r2SCAN gives NaCu2 (P6/mmm) a density of states within about 0.2 eV of the Fermi level of 0.262 states/eV per atom, a mean Fermi velocity of 10.37 10⁵ m/s, a shear modulus (Hill average) of 15.85 GPa, a Young's modulus (Hill average) of 41.13 GPa, an elastic constant C11 of 92.13 GPa and an elastic constant C12 of 54.34 GPa.

r2SCAN gives tetragonal RuIrCuPt (P4mm) a volume of 13.7 Å³ per atom.

WC gives c-BN a volume of 5.9 Å³ per atom. As measured, it has a volume of 5.91 Å³/atom (diffraction).

LDA+SOC gives cubic ZrN a density of states within about 0.2 eV of the Fermi level of 0.325 states/eV per atom and a mean Fermi velocity of 10.38 10⁵ m/s.

r2SCAN predicts that hexagonal TaMoN₂ (P-6m2) has a bulk modulus of 357 GPa.

PBEsol predicts that rhombohedral InAlN₂ (R3m) ((0001) plane strained biaxially by +0.8%) has a strain normal to the (0001) plane of -0.409 %.

r2SCAN predicts that rhombohedral BaTiO3 (R3m) (+0.5% biaxial strain in the (0001) plane) has an energy relative to the unstrained cell of 0.476 meV/atom and a mean in-plane stress, positive in tension of 1.599 GPa.

WC predicts that hexagonal IrAl₃ (P6₃/mmc) ((0001) plane strained biaxially by -1.5%) has a density of states within about 0.2 eV of the Fermi level of 0.236 states/eV per atom.

PBEsol predicts that orthorhombic InGaAlAs₃ (Imm2) has a formation energy of -0.30 eV per atom.

PBEsol gives tetragonal InAlP₂ (P-4m2) ((100) plane strained biaxially by +1.6%) a lattice constant c of 5.756 Å, a density of 3.639 g/cm³, a mean distance to the nearest neighbour of 2.434 Å, a shortest distance from P to its first shell of neighbours of 2.392 Å, a longest distance from P to its first shell of neighbours of 2.552 Å and a strain normal to the (100) plane of -1.036 %.

PBEsol gives AgCuSn3 (P3m1) a formation energy of 0.06 eV per atom.

PBE predicts that trigonal ScInGaN₃ (P3m1) has a mean electron effective mass of 0.38 electron masses.